DFT results

Crystal & Space group & System & measured & Functional & Remark & Result \\
\hline
ZrTiSi2 & Pmmm & at 12 GPa & - & PET-OMat-S (machine-learned potential) & - & cell volume per atom 15.0 Å³ per atom \\
V5O12 & C2 & - & - & r2SCAN meta-GGA & - & net spin moment 0.06 μB per atom \\
FeNi$_2$O$_4$ & Fd-3m, No. 227 & -2.25% biaxial strain in the (001) plane & - & revPBE & doubtful & N(E) within ~0.4 eV of E$_F$ 0.739 states/eV per atom \\
Al$_5$P$_2$As$_3$ & Imm2, No. 44 & - & - & PET-MAD-S 1.6 (machine-learned potential) & - & formation energy from the elements -0.66 eV per atom \\
cubic perovskite barium titanate & - & +1.5% biaxial strain in the (110) plane & unstrained BaTiO3 (cubic, Pm-3m): density = 6.02 g/cm³ & DFT (PBEsol) & - & mass density 5.993 g/cm^3; mean nearest-neighbour distance 2.162 Å; shortest Ti–X distance (X in the first shell) 1.999 Å; longest center-to-vertex distance in the Ti coordination polyhedron 2.022 Å; strain perpendicular to the (110) plane -0.837 % \\
15R-zinc sulfide & - & - & ZnS (zincblende, F-43m): formation enthalpy = -206 kJ/mol (298.15 K) & DFT (PBEsol) & - & formation energy from the elements -0.83 eV per atom \\
Y$_2$CrMnO$_6$ & P2$_1$/c, No. 14 & - & - & PBE+U & - & net spin moment 0.70 μB per atom \\
MnFe$_2$Pt$_9$ & P4/mmm, No. 123 & - & - & PET-OMat-S (machine-learned potential) & - & bulk modulus B$_0$ 198 GPa \\
Sr$_2$BiNbSe$_6$ & P4/mmm, No. 123 & - & - & DFT (PBE) & doubtful & N(E) within ~0.2 eV of E$_F$ 0.185 states/eV per atom \\
Ga$_3$PAs$_2$ & Pmm2, No. 25 & - & - & DFT-LDA & - & calculated direct band gap 0.735 eV \\
Cd$_3$In$_2$SiO$_8$ & Cm, No. 8 & - & - & DFT (PBE) & - & formation energy from the elements -1.51 eV per atom \\
GeSi$_3$ & P3m1, No. 156 & - & - & DFT (PBEsol) & - & cell volume per atom 20.6 Å³ per atom \\
chalcopyrite AgInSe2 & I-42d & at 1.5 GPa & AgInSe2 (I-42d) at ambient pressure: band gap = 1.19 eV (optical transmission edge) & r2SCAN meta-GGA & - & calculated direct band gap 0.374 eV \\
K3Na2Br5 & I4/mmm & - & - & DFT (PBE) & - & length of lattice vector a 4.595 Å; cell parameter along the c axis 32.18 Å; mass density 2.751 g/cm^3; mean nearest-neighbour distance 3.162 Å \\
Ca$_2$AlNbO$_6$ & P4/mmm, No. 123 & - & - & r2SCAN meta-GGA & doubtful: it includes the strain energy of another functional's geometry & formation energy from the elements -3.16 eV per atom \\
SnSSe & - & two-dimensional crystal & - & HSEsol & - & calculated direct band gap 2.054 eV \\